HfGeSi [Fdd2] was studied in r2SCAN meta-GGA, where its volume per atom equals 16.7 Å³ per atom. Ca₂ScNbO₆ [P4/mmm] was studied in MACE-MPA-0 (machine-learned potential), where its volume per atom equals 13.3 Å³ per atom. Within PET-MAD-S 1.6+D3(BJ) (machine-learned potential), CuAu-ordered AlGaN₂ [P4̄m2] (-2% biaxial strain parallel to (001)) is found to have a volume per atom of 10.6 Å³ per atom. Within MACE-MPA-0 (machine-learned potential), In₃Sn [Pmmn] is found to have a volume per atom of 27.5 Å³ per atom. In experiments on CaMg2As2 (P-3m1), the volume is 23.26 Å³/atom (diffraction). Within SCAN, CaMg2As2 [P-3m1] is found to have a volume per atom of 23.3 Å³ per atom. AuLi₂AsTe₄ [P4̄2m] was studied in PBE+D4, where its volume per atom equals 29.4 Å³ per atom. InGa2Sb2As [P3m1] was studied in PET-OMat-S (machine-learned potential), where its volume per atom equals 30.1 Å³ per atom. When RuAl (Pm-3m) is measured, the volume is 13.39 Å³/atom (diffraction). Within DFT (PBEsol), B2 RuAl is found to have a volume per atom of 13.3 Å³ per atom. L10 MnGa [P4/mmm] (no spin) was studied in TPSS, where its volume per atom equals 12.1 Å³ per atom. Within vdW-DF-C09, MgSc₂SiO₆ [P6̄m2] is found to have a volume per atom of 10.8 Å³ per atom. Within DFT (PBEsol), Li₂NbBiO₆ [R3] (R3-ordered, unlike-pair fraction 60%) is found to have a volume per atom of 12.2 Å³ per atom. GeSi3O8 [C2] (-0.5% biaxial strain in the (001) plane) was studied in rigid-ion Morse (force field), where its volume per atom equals 14.3 Å³ per atom. Within DFT (PBEsol), Cd₃ZnSe₄ [Cm] (-2% biaxial strain parallel to (010)) is found to have a volume per atom of 26.2 Å³ per atom. In the lab, MgCl2 (P-3m1) shows a volume of 22.68 Å³/atom (diffraction). Within PBEsol+D3, MgCl₂ [P4₂/mnm] is found to have a volume per atom of 21.1 Å³ per atom. Within BLYP, Hf₃SnO₈ [P4̄3m] is found to have a volume per atom of 11.7 Å³ per atom. Experimentally, unstrained SiC (R3m) has a volume of 10.36 Å³/atom (diffraction). Within Vashishta (force field), 4H-SiC (+0.75% biaxial strain parallel to (0001)) is found to have a volume per atom of 10.4 Å³ per atom. Within r2SCAN+D3(BJ), WMo₃S₈ [Imm2] (uniaxially strained by -2% along [001]) is found to have a volume per atom of 17.7 Å³ per atom. As measured, unstrained TlGaSe2 (I4/mcm) has a volume of 26.01 Å³/atom (diffraction). Within DFT (PBE), TlGaSe₂ [I222] (uniaxially strained by +2% along [010]) is found to have a volume per atom of 27.8 Å³ per atom. In the lab, ZnS (R3m) shows a volume of 19.85 Å³/atom (15-layer polytype, diffraction). Within PBE+D3(BJ), 15R-ZnS [R3m] is found to have a volume per atom of 19.6 Å³ per atom. Cd₂AsCl [P3m1] was studied in PBEsol+D3(BJ) (remark: doubtful: it relaxed to a cell whose proportions differ from the given one's by over 8%), where its volume per atom equals 27.0 Å³ per atom. Within MACE-MPA-0 (machine-learned potential), Mn2NiNbO6 [R3] (remark: not the ground state) is found to have a volume per atom of 11.4 Å³ per atom. Mo₄Se₅Te₃ [P3m1] was studied in PBE+D3(BJ), where its volume per atom equals 21.3 Å³ per atom. Ga₂AlP₂As [P3m1] (uniaxially strained by +2% along [11̄00]) was studied in DFT (PBE), where its volume per atom equals 22.3 Å³ per atom. zinc blende CoN was studied in DFT-LDA, where its volume per atom equals 9.1 Å³ per atom.